Relaxed structures from a DFT study of interstitial N in SrBi2Ta2O9 (Cmc21)

They can include metastable forms and reference structures, such as a clean host or a free molecule. Learned potentials proposed many of the starting structures, and made any amorphous part.

A periodic cell (16 Bi, 1 N, 72 O, 8 Sr and 16 Ta atoms, charge +1, net moment 2 μB), relaxed in DD-RSH-CAM with forces of up to 0.20 eV/Å left:
113
Lattice="0 0 -11.1166 0 11.1055 -5.5583 12.5713 -2.7764 0" pbc="T T T"
O 10.5 8.365 -15.477
O 1.695 8.332 -15.445
O 6.247 8.577 -15.191
O 12.541 3.93 -14.188
O 8.611 4.518 -14.103
N 4.011 7.483 -14.112
Ta 10.41 4.195 -14.017
Ta 1.803 6.907 -14.028
Sr 12.548 7.008 -14.028
Bi 5.061 3.98 -13.412
Bi 7.54 6.804 -13.418
Bi 5.148 9.713 -13.429
O 4.02 6.571 -13.303
O 1.665 2.734 -12.658
O 10.539 2.75 -12.717
O 1.792 5.482 -12.706
O 10.904 5.511 -12.682
O 1.662 8.274 -12.679
O 10.519 8.298 -12.715
O 6.256 8.229 -12.38
O 6.256 2.625 -12.318
O 6.374 5.395 -12.349
O 8.657 1.057 -11.368
O 3.868 3.865 -11.418
O 8.683 6.573 -11.392
O 3.898 9.392 -11.406
O 12.564 7.156 -11.332
Sr 12.559 -1.4 -11.222
Ta 10.503 1.394 -11.223
O 12.522 1.572 -11.242
Sr 12.545 4.14 -11.178
Ta 2.038 4.154 -11.236
Ta 10.516 6.939 -11.245
Ta 2.069 9.713 -11.248
Bi 7.551 4.402 -10.667
Bi 7.598 -1.128 -10.619
Bi 5.054 1.607 -10.614
Bi 5.057 7.207 -10.623
O 2.072 0.03 -9.927
O 10.833 0.023 -9.881
O 1.691 2.794 -9.889
O 10.478 2.827 -9.924
O 2.042 5.583 -9.928
O 10.877 5.582 -9.889
O 1.694 8.35 -9.902
O 10.501 8.356 -9.934
O 6.216 3.013 -9.57
O 6.377 5.776 -9.573
O 6.26 8.569 -9.567
O 6.373 0.231 -9.534
O 12.566 -1.588 -8.553
O 8.663 -0.998 -8.551
O 3.901 1.782 -8.56
O 3.902 7.322 -8.586
Ta 2.064 1.412 -8.459
O 12.562 3.953 -8.543
Sr -0.001 4.189 -8.463
Ta 10.5 4.2 -8.454
O 8.665 4.587 -8.542
Ta 2.076 6.966 -8.464
Sr 0.008 9.742 -8.461
Ta 10.498 -1.352 -8.446
Bi 5.027 3.995 -7.875
Bi 7.624 6.741 -7.923
Bi 5.076 9.627 -7.899
Bi 7.614 1.293 -7.819
O 2.029 -0.033 -7.164
O 10.52 2.757 -7.152
O 10.524 8.298 -7.152
O 10.9 -0.011 -7.098
O 1.672 2.76 -7.101
O 2.055 5.529 -7.145
O 10.892 5.542 -7.107
O 1.671 8.306 -7.112
O 6.287 8.209 -6.854
O 6.385 -0.057 -6.753
O 6.27 2.691 -6.785
O 6.327 5.478 -6.793
O 3.898 9.364 -5.853
O 8.681 1.062 -5.816
O 3.898 3.793 -5.824
O 8.679 6.589 -5.835
Sr 0.002 1.371 -5.678
Ta 10.525 1.397 -5.669
Ta 2.076 4.157 -5.683
Sr 12.542 4.175 -5.747
O 0.005 4.424 -5.725
Ta 10.503 6.945 -5.671
O 12.568 7.155 -5.728
Ta 2.075 9.712 -5.686
Bi 5.172 7.199 -5.308
Bi 5.05 1.617 -5.068
Bi 7.52 4.404 -5.11
Bi 7.599 -1.139 -5.042
O 2.038 0.025 -4.376
O 10.486 2.818 -4.36
O 10.87 0.025 -4.337
O 1.687 2.806 -4.329
O 2.129 5.586 -4.34
O 10.849 5.568 -4.32
O 6.349 0.198 -3.978
O 6.252 2.975 -4.014
O 6.357 5.795 -4.045
O 12.556 -1.595 -2.998
O 8.674 -1.01 -3.035
O 3.896 1.738 -3.038
Ta 10.51 -1.378 -2.894
Sr 12.527 1.342 -2.89
Ta 2.064 1.406 -2.902
Bi 7.57 1.235 -2.273
O 2.034 -0.039 -1.601
O 10.865 -0.027 -1.544
O 6.353 -0.131 -1.21

A periodic cell (16 Bi, 1 N, 72 O, 8 Sr and 16 Ta atoms, net moment 1 μB), relaxed in DD-RSH-CAM with forces of up to 0.55 eV/Å left:
113
Lattice="0 0 -11.1166 0 11.1055 -5.5583 12.5713 -2.7764 0" pbc="T T T"
O 1.667 8.352 -15.458
O 10.481 8.376 -15.51
O 6.245 8.53 -15.141
O 8.667 4.563 -14.162
O 3.881 7.313 -14.162
O 12.549 3.939 -14.124
Ta 10.504 4.185 -14.02
Sr 12.541 6.939 -14.023
Ta 2.057 6.952 -14.022
Bi 5.049 4.018 -13.467
Bi 7.545 6.787 -13.411
Bi 5.041 9.564 -13.421
O 10.483 2.735 -12.748
O 2.048 5.513 -12.73
O 10.869 5.52 -12.665
O 1.645 8.284 -12.664
O 10.545 8.288 -12.735
O 6.274 2.643 -12.411
O 6.341 5.407 -12.35
O 6.227 8.171 -12.339
O 8.671 1.021 -11.406
O 3.881 3.773 -11.396
O 8.647 6.607 -11.397
O 3.862 9.432 -11.439
Sr 12.558 -1.393 -11.263
O 12.544 1.646 -11.343
Ta 2.029 9.713 -11.254
Ta 10.505 1.395 -11.246
Ta 2.051 4.137 -11.241
Sr 12.554 4.168 -11.223
Ta 10.496 6.947 -11.229
O 12.499 7.101 -11.192
Bi 5.144 1.667 -10.788
Bi 7.61 4.435 -10.663
Bi 7.546 -1.156 -10.646
Bi 5.055 7.154 -10.641
O 10.445 8.392 -9.953
O 2.083 0.015 -9.909
O 10.857 0.043 -9.894
O 1.613 2.807 -9.918
O 10.48 2.824 -9.95
O 2.054 5.578 -9.939
O 10.798 5.576 -9.88
O 1.689 8.338 -9.893
O 6.367 0.234 -9.591
O 6.289 3.037 -9.646
O 6.382 5.788 -9.581
O 6.207 8.56 -9.579
N 3.889 2.008 -8.717
O 12.539 -1.604 -8.63
O 8.662 -1.013 -8.581
O 12.549 3.955 -8.566
O 8.652 4.55 -8.557
O 3.895 7.309 -8.575
Ta 10.489 -1.362 -8.468
Sr 12.56 1.425 -8.472
Ta 10.486 4.187 -8.455
Sr 12.566 6.948 -8.472
Ta 2.063 6.96 -8.476
Ta 1.946 1.363 -8.448
Bi 7.568 1.21 -7.867
Bi 5.12 4.079 -7.91
Bi 5.041 9.541 -7.872
O 3.864 1.032 -7.834
Bi 7.596 6.796 -7.836
O 10.501 2.721 -7.183
O 2.022 5.519 -7.17
O 10.499 8.287 -7.181
O 1.712 -0.093 -7.108
O 10.9 -0.041 -7.113
O 1.638 2.737 -7.116
O 10.887 5.52 -7.102
O 1.668 8.308 -7.115
O 6.38 -0.171 -6.796
O 6.225 2.616 -6.844
O 6.383 5.436 -6.783
O 6.247 8.192 -6.797
O 3.886 3.808 -5.874
O 8.68 1.006 -5.827
O 12.556 1.624 -5.769
O 8.672 6.587 -5.815
O 12.56 7.184 -5.756
O 3.891 9.344 -5.82
Sr 12.554 -1.425 -5.66
Ta 10.515 1.387 -5.685
Ta 2.061 4.157 -5.701
Sr 0.001 6.929 -5.686
Ta 10.516 6.943 -5.683
Ta 2.066 9.705 -5.689
Bi 7.562 -1.164 -5.094
Bi 5.049 1.627 -5.12
Bi 7.577 4.406 -5.059
Bi 5.035 7.178 -5.079
O 2.046 0.024 -4.364
O 1.68 2.795 -4.351
O 10.487 2.824 -4.402
O 2.048 5.576 -4.385
O 10.883 0.038 -4.33
O 10.873 5.586 -4.341
O 6.367 0.212 -4.034
O 6.223 3.005 -4.039
O 6.34 5.751 -4.004
O 12.547 -1.623 -3.008
O 8.67 -0.964 -3.011
O 3.887 1.781 -3.026
Ta 10.508 -1.362 -2.903
Ta 2.068 1.409 -2.913
Sr 0.002 4.189 -2.909
Bi 7.611 1.178 -2.353
O 2.045 -0.021 -1.589
O 1.646 2.756 -1.57
O 10.893 -0.029 -1.55
O 6.353 -0.13 -1.255

A periodic cell (16 Bi, 1 N, 72 O, 8 Sr and 16 Ta atoms, charge -1), relaxed in DD-RSH-CAM with forces of up to 0.37 eV/Å left:
113
Lattice="0 0 -11.1166 0 11.1055 -5.5583 12.5713 -2.7764 0" pbc="T T T"
O 1.669 8.358 -15.455
O 10.485 8.385 -15.514
O 6.259 8.514 -15.156
O 3.881 7.306 -14.161
O 12.558 3.935 -14.124
O 8.677 4.569 -14.147
Ta 10.504 4.194 -14.023
Ta 2.066 6.952 -14.024
Sr 12.56 6.963 -14.024
Bi 5.049 3.98 -13.485
Bi 7.538 6.788 -13.419
Bi 5.034 9.595 -13.429
O 10.493 2.735 -12.749
O 2.054 5.514 -12.728
O 10.888 5.521 -12.662
O 1.654 8.289 -12.663
O 10.556 8.291 -12.737
O 6.292 2.672 -12.422
O 6.326 5.413 -12.347
O 6.233 8.178 -12.337
O 3.867 9.462 -11.451
O 8.668 1.039 -11.388
O 3.878 3.757 -11.376
O 8.66 6.608 -11.423
O 12.551 1.65 -11.338
Ta 2.033 9.723 -11.26
Sr 0.002 1.386 -11.238
Ta 10.501 1.399 -11.247
Ta 2.05 4.143 -11.241
Sr 12.561 4.174 -11.221
Ta 10.497 6.946 -11.233
O 12.506 7.1 -11.19
Bi 5.012 1.644 -10.691
Bi 7.552 4.396 -10.697
Bi 5.075 7.149 -10.661
Bi 7.539 -1.156 -10.643
O 10.49 2.833 -9.954
O 10.455 8.394 -9.96
O 2.082 0.027 -9.911
O 10.866 0.056 -9.894
O 1.634 2.82 -9.908
O 2.06 5.586 -9.941
O 10.799 5.581 -9.874
O 1.696 8.346 -9.892
O 6.245 3.029 -9.655
O 6.33 0.213 -9.566
O 6.399 5.804 -9.616
O 6.208 8.57 -9.584
N 3.929 2.058 -8.72
O 12.544 -1.589 -8.626
O 8.683 -0.989 -8.588
O 12.557 3.959 -8.564
O 3.897 7.316 -8.58
Ta 10.52 -1.358 -8.466
Sr 12.566 1.422 -8.471
Ta 10.482 4.187 -8.457
O 8.651 4.531 -8.539
Ta 2.074 6.967 -8.477
Sr 0 9.723 -8.47
Ta 2.039 1.389 -8.439
Bi 7.554 1.207 -7.884
Bi 4.982 3.987 -7.931
Bi 5.062 9.549 -7.884
O 3.871 0.976 -7.799
Bi 7.576 6.737 -7.833
O 10.512 2.72 -7.186
O 2.035 5.516 -7.173
O 10.499 8.283 -7.183
O 1.711 -0.08 -7.102
O 10.907 -0.034 -7.102
O 1.61 2.741 -7.104
O 10.889 5.52 -7.099
O 1.676 8.311 -7.109
O 6.195 2.601 -6.854
O 6.378 -0.164 -6.792
O 6.238 8.176 -6.808
O 6.383 5.437 -6.728
O 3.862 3.757 -5.889
O 8.68 1.018 -5.831
O 12.561 1.64 -5.764
O 8.684 6.582 -5.796
O 12.562 7.187 -5.757
O 3.896 9.361 -5.807
Sr 12.558 -1.43 -5.671
Ta 10.51 1.39 -5.685
Ta 2.039 4.153 -5.7
Sr 0.003 6.938 -5.684
Ta 10.52 6.947 -5.68
Ta 2.077 9.712 -5.684
Bi 5.033 1.599 -5.174
Bi 7.573 -1.162 -5.084
Bi 7.546 4.402 -5.1
Bi 5.061 7.16 -5.103
O 2.047 0.03 -4.358
O 10.49 2.832 -4.404
O 2.057 5.577 -4.388
O 10.89 0.048 -4.328
O 1.666 2.802 -4.338
O 10.889 5.594 -4.333
O 6.197 2.997 -4.076
O 6.371 0.212 -4.037
O 6.335 5.736 -3.994
O 12.546 -1.626 -3.009
O 8.684 -0.981 -3.036
O 3.877 1.79 -3.009
Ta 10.513 -1.365 -2.903
Ta 2.068 1.41 -2.91
Sr 12.569 1.419 -2.901
Bi 7.571 1.208 -2.335
O 2.04 -0.017 -1.584
O 1.639 2.757 -1.561
O 10.891 -0.03 -1.544
O 6.391 -0.176 -1.276

A periodic cell (16 Bi, 1 N, 72 O, 8 Sr and 16 Ta atoms, charge -2, net moment 1 μB), relaxed in DD-RSH-CAM with forces of up to 0.12 eV/Å left:
113
Lattice="0 0 -11.1166 0 11.1055 -5.5583 12.5713 -2.7764 0" pbc="T T T"
O 10.5 8.353 -15.472
O 1.667 8.349 -15.443
O 6.168 8.507 -15.178
O 8.695 4.583 -14.121
O 0.005 6.686 -14.095
O 3.88 7.335 -14.118
Ta 10.49 4.172 -14.016
Ta 2.063 6.942 -14.035
Sr 12.533 6.949 -13.964
Bi 5.067 3.977 -13.567
Bi 7.545 6.823 -13.604
Bi 4.962 9.466 -13.448
O 1.678 2.745 -12.66
O 10.509 2.734 -12.7
O 2.047 5.509 -12.704
O 1.657 8.288 -12.674
O 10.525 8.293 -12.685
O 10.898 5.474 -12.595
O 6.377 5.383 -12.517
O 6.201 2.589 -12.429
O 6.202 8.142 -12.403
O 8.593 6.658 -11.729
O 8.663 1.017 -11.392
O 3.861 9.273 -11.395
O 0.011 9.971 -11.365
O 12.543 1.587 -11.298
O 3.893 3.784 -11.329
Sr 0.066 6.844 -11.301
Sr 12.537 -1.375 -11.217
Ta 10.481 1.386 -11.203
Ta 2.081 4.137 -11.238
Ta 2.006 9.688 -11.236
Ta 10.43 6.791 -11.128
Bi 7.632 4.527 -10.918
Bi 7.478 -1.211 -10.712
Bi 5.049 1.657 -10.681
Bi 5.016 7.192 -10.65
O 2.094 0.037 -9.922
O 10.853 0.026 -9.87
O 1.664 2.796 -9.888
O 10.45 2.829 -9.892
O 11.402 5.53 -9.879
O 2.051 5.576 -9.932
O 1.679 8.337 -9.883
O 10.517 8.311 -9.919
N 9.426 5.607 -9.722
O 6.47 5.743 -9.671
O 6.339 0.179 -9.612
O 6.246 2.965 -9.585
O 6.194 8.562 -9.627
O 0.01 1.142 -8.552
O 3.879 1.823 -8.576
O 3.886 7.33 -8.603
O 8.658 -1.047 -8.532
Ta 2.043 1.397 -8.45
Sr 12.521 1.41 -8.457
Ta 10.423 4.304 -8.488
Ta 10.475 -1.42 -8.406
O 0.032 6.647 -8.425
Ta 2.021 6.935 -8.446
Sr 0.063 9.78 -8.406
Bi 7.535 1.16 -7.904
Bi 5.019 3.878 -7.948
Bi 7.773 6.423 -7.932
Bi 5.034 9.448 -7.868
O 8.62 4.373 -7.775
O 2.099 -0.036 -7.157
O 10.911 -0.041 -7.094
O 1.636 2.742 -7.103
O 10.568 2.708 -7.131
O 2.126 5.494 -7.139
O 10.976 5.579 -7.111
O 1.693 8.299 -7.087
O 10.488 8.296 -7.133
O 6.321 -0.192 -6.817
O 6.215 2.576 -6.798
O 6.289 5.351 -6.797
O 6.237 8.171 -6.75
O 8.674 1.004 -5.835
O 3.873 3.691 -5.801
O 3.885 9.363 -5.806
Sr 12.512 -1.433 -5.67
Ta 10.499 1.411 -5.73
Ta 2.059 4.133 -5.684
Sr 12.553 4.133 -5.704
O 0.015 4.388 -5.719
O 8.719 6.473 -5.741
Ta 10.532 6.936 -5.669
Ta 2.068 9.715 -5.661
O 0.009 9.982 -5.727
Bi 7.522 4.345 -5.252
Bi 5.052 7.115 -5.219
Bi 7.529 -1.17 -5.136
Bi 4.99 1.569 -5.115
O 2.049 0.011 -4.362
O 2.093 5.565 -4.369
O 10.885 0 -4.328
O 1.658 2.781 -4.319
O 10.49 2.788 -4.346
O 10.935 5.572 -4.306
O 6.267 5.665 -4.124
O 6.361 0.202 -4.044
O 6.19 2.936 -4.045
O 8.666 -1.013 -3.05
O 3.879 1.752 -3.067
O 12.565 -1.616 -2.967
Ta 10.489 -1.362 -2.915
Ta 2.052 1.404 -2.905
Sr 12.535 1.391 -2.908
Bi 7.547 1.175 -2.344
O 2.053 -0.034 -1.592
O 10.865 -0.037 -1.543
O 6.361 -0.186 -1.263

A periodic cell (16 Bi, 1 N, 72 O, 8 Sr and 16 Ta atoms, charge -3), relaxed in DD-RSH-CAM with forces of up to 0.18 eV/Å left:
113
Lattice="0 0 -11.1166 0 11.1055 -5.5583 12.5713 -2.7764 0" pbc="T T T"
O 10.505 8.349 -15.461
O 1.671 8.35 -15.434
O 6.164 8.493 -15.168
O 8.71 4.597 -14.094
O 0.013 6.685 -14.085
O 3.883 7.329 -14.111
Ta 10.493 4.168 -14.012
Ta 2.068 6.942 -14.03
Sr 12.518 6.947 -13.933
Bi 5.072 3.997 -13.595
Bi 7.541 6.83 -13.628
Bi 4.957 9.469 -13.444
O 1.668 2.742 -12.651
O 10.521 2.72 -12.709
O 2.051 5.505 -12.7
O 1.668 8.285 -12.667
O 10.522 8.29 -12.665
O 6.343 5.428 -12.564
O 10.904 5.45 -12.554
O 6.164 2.582 -12.454
O 6.215 8.165 -12.392
O 8.587 6.599 -11.747
O 8.66 1.04 -11.402
O 3.874 9.293 -11.408
O 0.038 9.967 -11.351
O 12.549 1.59 -11.286
O 3.89 3.776 -11.319
Sr 0.09 6.842 -11.288
Sr 12.524 -1.378 -11.202
Ta 10.472 1.377 -11.206
Ta 2.082 4.133 -11.233
Ta 2.006 9.691 -11.224
Ta 10.421 6.698 -11.041
Bi 7.689 4.591 -10.949
Bi 7.433 -1.247 -10.766
Bi 5.048 1.661 -10.683
Bi 4.997 7.201 -10.654
O 2.082 0.042 -9.919
O 10.841 0.034 -9.867
O 1.66 2.797 -9.879
O 10.456 2.846 -9.902
O 2.077 5.577 -9.929
O 1.729 8.336 -9.874
O 10.5 8.263 -9.886
O 11.487 5.526 -9.848
N 9.272 5.58 -9.712
O 6.394 5.716 -9.686
O 6.327 0.156 -9.632
O 6.189 8.563 -9.628
O 6.251 2.923 -9.544
O 3.87 1.8 -8.575
O 3.908 7.336 -8.577
O 8.653 -1.056 -8.503
O 0.005 1.14 -8.544
Sr 12.512 1.402 -8.458
Ta 10.445 4.34 -8.545
Ta 10.459 -1.442 -8.383
Ta 2.04 1.396 -8.441
O 0.063 6.633 -8.423
Ta 2.034 6.93 -8.434
Sr 0.084 9.783 -8.395
Bi 7.841 6.372 -8.108
Bi 5.041 3.894 -7.972
Bi 7.517 1.154 -7.942
Bi 5.011 9.466 -7.872
O 8.647 4.373 -7.722
O 2.1 -0.037 -7.155
O 10.917 -0.039 -7.09
O 1.633 2.741 -7.092
O 10.589 2.715 -7.135
O 2.15 5.486 -7.132
O 10.976 5.594 -7.122
O 1.699 8.29 -7.077
O 10.486 8.307 -7.109
O 6.31 -0.181 -6.825
O 6.216 2.577 -6.803
O 6.292 5.338 -6.843
O 6.225 8.271 -6.691
O 8.675 1.015 -5.851
O 3.87 3.683 -5.771
O 3.875 9.389 -5.81
Sr 12.494 -1.446 -5.666
Ta 10.495 1.422 -5.749
Ta 2.059 4.13 -5.676
Sr 12.542 4.135 -5.706
O 0.019 4.394 -5.712
O 8.731 6.448 -5.692
Ta 10.52 6.932 -5.667
O 0.013 9.978 -5.726
Ta 2.056 9.72 -5.649
Bi 7.557 4.386 -5.341
Bi 5.063 7.117 -5.244
Bi 7.515 -1.163 -5.147
Bi 4.991 1.6 -5.131
O 2.056 0.014 -4.356
O 2.092 5.566 -4.365
O 10.877 -0.012 -4.329
O 1.646 2.782 -4.31
O 10.494 2.788 -4.344
O 10.953 5.571 -4.292
O 6.284 5.681 -4.17
O 6.362 0.211 -4.053
O 6.196 2.94 -4.043
O 8.665 -1.021 -3.053
O 3.868 1.752 -3.067
O 12.558 -1.622 -2.973
Ta 10.482 -1.365 -2.917
Ta 2.05 1.407 -2.901
Sr 12.524 1.391 -2.909
Bi 7.525 1.214 -2.365
O 2.046 -0.033 -1.59
O 10.866 -0.04 -1.539
O 6.351 -0.158 -1.279

A periodic cell (16 Bi, 72 O, 8 Sr and 16 Ta atoms), relaxed in DD-RSH-CAM with forces of up to 0.18 eV/Å left:
112
Lattice="0 0 -11.1166 0 11.1055 -5.5583 12.5713 -2.7764 0" pbc="T T T"
O 1.688 8.351 -15.454
O 10.518 8.366 -15.506
O 6.25 8.478 -15.097
O 8.667 4.481 -14.152
O 3.897 7.282 -14.154
O 0.005 6.725 -14.111
Ta 10.504 4.178 -14.023
Ta 2.057 6.953 -14.022
Sr 12.568 6.959 -14.02
Bi 5.03 4.002 -13.365
Bi 7.527 6.771 -13.368
Bi 5.028 9.544 -13.371
O 1.685 2.749 -12.67
O 10.535 2.734 -12.731
O 2.046 5.514 -12.727
O 10.875 5.523 -12.672
O 1.686 8.299 -12.672
O 10.522 8.292 -12.729
O 6.235 2.617 -12.318
O 6.316 5.403 -12.319
O 6.241 8.175 -12.318
O 8.67 1.066 -11.384
O 3.895 3.829 -11.372
O 8.666 6.617 -11.377
O 3.89 9.396 -11.378
O -0.001 4.388 -11.334
O 12.563 7.157 -11.334
Sr 12.566 -1.405 -11.242
Ta 10.508 1.382 -11.243
Ta 2.058 4.159 -11.242
Sr 12.564 4.15 -11.243
Ta 10.504 6.934 -11.241
Ta 2.055 9.71 -11.243
Bi 7.543 -1.226 -10.579
Bi 5.041 1.554 -10.604
Bi 7.536 4.321 -10.572
Bi 5.036 7.098 -10.591
O 2.035 0.033 -9.942
O 10.88 0.028 -9.898
O 1.682 2.799 -9.896
O 10.523 2.81 -9.947
O 2.033 5.587 -9.941
O 10.873 5.578 -9.893
O 1.682 8.355 -9.895
O 10.523 8.364 -9.945
O 6.328 0.152 -9.54
O 6.25 2.918 -9.537
O 6.321 5.701 -9.54
O 6.242 8.478 -9.54
O 12.56 -1.608 -8.556
O 8.67 -1.053 -8.606
O 3.89 1.725 -8.588
O 12.561 3.947 -8.557
O 8.667 4.486 -8.599
O 3.895 7.259 -8.594
Ta 10.515 -1.377 -8.463
Ta 2.062 1.403 -8.465
Sr 12.569 1.408 -8.462
Ta 10.512 4.175 -8.462
Ta 2.059 6.956 -8.463
Sr 12.565 6.963 -8.462
Bi 7.527 1.217 -7.814
Bi 5.021 3.984 -7.808
Bi 7.524 6.772 -7.809
Bi 5.034 9.556 -7.81
O 2.031 -0.039 -7.168
O 10.529 2.736 -7.169
O 2.034 5.515 -7.169
O 10.524 8.289 -7.169
O 10.874 -0.028 -7.112
O 1.676 2.746 -7.116
O 10.873 5.522 -7.113
O 1.682 8.302 -7.114
O 6.322 -0.157 -6.759
O 6.234 2.613 -6.761
O 6.313 5.397 -6.759
O 6.237 8.175 -6.759
O 8.665 1.07 -5.808
O 3.889 3.823 -5.831
O 0.001 4.381 -5.767
O 8.667 6.607 -5.818
O 12.564 7.157 -5.769
O 3.893 9.391 -5.814
Sr 12.567 -1.405 -5.68
Ta 10.501 1.381 -5.684
Sr 12.565 4.149 -5.681
Ta 2.051 4.157 -5.686
Ta 10.503 6.935 -5.684
Ta 2.055 9.71 -5.684
Bi 7.521 -1.222 -5.034
Bi 5.024 1.554 -5.028
Bi 7.52 4.328 -5.038
Bi 5.032 7.106 -5.03
O 2.033 0.033 -4.384
O 10.536 2.811 -4.386
O 2.052 5.585 -4.388
O 10.876 0.023 -4.337
O 1.685 2.801 -4.336
O 10.875 5.578 -4.335
O 6.31 0.144 -3.98
O 6.234 2.929 -3.983
O 6.311 5.696 -3.98
O 12.564 -1.605 -2.995
O 8.665 -1.056 -3.031
O 3.89 1.715 -3.035
Ta 10.503 -1.375 -2.905
Ta 2.052 1.404 -2.903
Sr 12.564 1.41 -2.905
Bi 7.531 1.216 -2.254
O 2.032 -0.038 -1.609
O 10.879 -0.03 -1.554
O 6.312 -0.142 -1.196

A periodic cell (16 Bi, 1 N, 72 O, 8 Sr and 16 Ta atoms, charge +3), relaxed in HSE06 with forces of up to 0.38 eV/Å left:
113
Lattice="0 0 -11.1166 0 11.1055 -5.5583 12.5713 -2.7764 0" pbc="T T T"
O 10.515 8.38 -15.518
O 1.786 8.356 -15.437
O 6.302 8.403 -15.042
O 12.566 4.013 -14.101
O 3.946 7.051 -14.122
Ta 10.531 4.189 -13.975
O 8.64 4.573 -13.989
Ta 2.08 6.941 -13.997
Sr 12.549 6.956 -13.995
Bi 5.069 4.035 -13.603
Bi 7.711 6.506 -13.505
O 10.554 2.713 -12.729
O 1.983 5.499 -12.71
O 10.484 8.253 -12.736
O 1.761 2.731 -12.644
O 10.906 5.52 -12.638
O 1.769 8.299 -12.631
O 6.232 5.464 -12.382
O 6.236 2.715 -12.319
O 6.545 8.47 -11.965
O 3.919 9.86 -11.485
O 8.6 1.136 -11.351
O 8.649 6.43 -11.406
O 3.943 4.069 -11.264
O 0.01 4.311 -11.251
Sr 12.539 -1.411 -11.22
Ta 10.445 1.376 -11.219
Ta 1.998 4.1 -11.244
Sr 0.012 6.929 -11.201
Ta 10.489 6.942 -11.216
O 12.509 7.115 -11.221
Ta 2.079 9.723 -11.237
N 6.16 7.988 -10.902
Bi 5.088 1.536 -10.833
Bi 4.481 6.254 -10.758
Bi 7.538 4.312 -10.655
Bi 7.551 -1.349 -10.535
O 10.523 2.835 -9.951
O 2.02 5.585 -9.963
O 10.399 8.4 -9.951
O 1.96 0.018 -9.928
O 10.803 0.039 -9.863
O 1.817 8.36 -9.88
O 6.608 8.456 -9.862
O 1.845 2.755 -9.847
O 10.821 5.588 -9.845
O 6.281 0.124 -9.593
O 6.096 5.476 -9.592
O 6.269 2.761 -9.49
O 3.948 6.99 -8.691
O 8.607 -1.101 -8.607
O 8.598 4.431 -8.587
O 12.535 -1.531 -8.545
Ta 10.472 4.197 -8.47
O 0.015 6.763 -8.549
Sr 0.006 9.729 -8.471
Ta 10.463 -1.367 -8.442
Ta 2.021 1.369 -8.413
Sr 12.556 1.405 -8.446
Ta 2.068 6.938 -8.438
O 3.93 1.144 -8.33
Bi 7.513 1.435 -8.075
Bi 4.817 -0.894 -7.996
Bi 5.03 4.087 -7.826
Bi 7.571 6.807 -7.77
Bi 4.986 9.637 -7.742
O 1.779 -0.068 -7.152
O 10.543 2.727 -7.193
O 2.011 5.487 -7.158
O 10.483 8.282 -7.183
O 10.758 -0.042 -7.069
O 1.774 2.742 -7.084
O 10.819 5.51 -7.087
O 1.795 8.293 -7.097
O 6.312 0.088 -6.875
O 6.32 8.291 -6.853
O 6.36 2.79 -6.751
O 6.3 5.442 -6.756
O 8.6 6.683 -5.852
O 12.552 1.58 -5.758
O 12.555 7.101 -5.783
O 3.952 9.569 -5.844
Sr 12.547 -1.396 -5.66
O 8.623 1.283 -5.713
Ta 10.552 1.457 -5.675
O 3.963 3.958 -5.749
Ta 2.113 4.168 -5.659
Ta 10.489 6.931 -5.676
Sr 0.013 6.95 -5.669
Ta 2.049 9.729 -5.671
Bi 7.968 -0.746 -5.195
Bi 7.499 4.183 -5.23
Bi 5.049 1.445 -5.094
Bi 5.033 7.075 -4.917
O 1.95 0.05 -4.366
O 10.535 2.876 -4.377
O 1.984 5.59 -4.373
O 10.804 0.047 -4.343
O 1.73 2.808 -4.308
O 10.794 5.605 -4.309
O 6.385 0.127 -4.067
O 6.286 2.866 -3.99
O 6.282 5.532 -3.988
O 3.947 1.576 -3.052
O 12.522 -1.552 -2.983
O 8.648 -0.902 -3.027
Ta 10.505 -1.359 -2.877
Ta 2.087 1.381 -2.927
Sr 12.567 1.405 -2.9
Bi 7.567 1.25 -2.298
O 1.991 -0.038 -1.608
O 10.849 -0.023 -1.509
O 6.173 0.03 -1.211
